First-principles data

SrZnO2 (P3m1); DFT-HSE06; complexity factor of the electrons in HSE06 1; electron mass in HSE06, in the lightest direction 0.31 mₑ; electron mass in HSE06, in the heaviest direction 0.46 mₑ; assured complexity factor of the electrons in HSE06 1; assured density-of-states mass of the electrons in HSE06 0.34 mₑ; least vertical distance from the electrons' band to the next, near its edge, in HSE06 4.45 eV
ReGa2Ge (P42/mnm), temperature: 300; DFT-HSE06; lattice thermal conductivity in its best direction at 300 K by the Boltzmann equation in HSE06 7.93 W/(m K); mean lattice thermal conductivity with one isotope of each element at 300 K by the Boltzmann equation in HSE06 7.60 W/(m K); share of the heat-carrying phonons' scattering that is by four-phonon collisions at 300 K by the Boltzmann equation in HSE06 3.5 %; free path beyond which half of the heat is carried at 300 K by the Boltzmann equation in HSE06 77.2 nm; lattice thermal conductivity along a at 300 K by the Boltzmann equation in HSE06 7.93 W/(m K); lattice thermal conductivity along b at 300 K by the Boltzmann equation in HSE06 7.93 W/(m K)
2H-WSe2 (P63/mmc); DFT-HSE06; calculated least direct gap 2.00 eV; vs measured: smallest direct gap 1.62 eV (300 K, piezoreflectance)
Mg8Ni3O12 (P3112); r2SCAN+U (remark: the magnetic order is undecided); largest atomic moment 1.63 μB; magnetisation 0.21 T; lead of parallel spins over the best other order 0.0 meV per magnetic atom
NaYB8 (Cmmm), (201) surface; DFT-r2SCAN; work function 3.77 eV
LaGdAl2O6 (R32); DFT-r2SCAN; energy of formation -3.58 eV/atom
CsMgF3 (P63/mmc); DFT-HSE06; calculated band gap 8.74 eV
CuPt3O4 (Cmmm); Meep, on r2SCAN+U; wire-grid extinction ratio at 365 nm 17.4 dB; wire-grid transmittance at 365 nm 71 %
monoclinic Cu2GeS3; DFT-r2SCAN; lattice thermal conductivity in its best direction at 300 K by the Boltzmann equation in r2SCAN 6.39 W/(m K)
YNiCu4 (P-6m2); DFT-r2SCAN; density 7.83 g/cm³; energy above competing phases -5 meV/atom; cohesive energy 4.28 eV/atom; states at Fermi level 0.53 per eV per atom
Cs2BaPbCl6 (P21/c); DD-r2SCANH with spin-orbit coupling; excess of the least direct gap over the band gap by DD-r2SCANH 0.04 eV
La3CrS6 (Pnnm), (110) surface; DFT-r2SCAN (remark: may be polar); surface energy 0.84 J/m2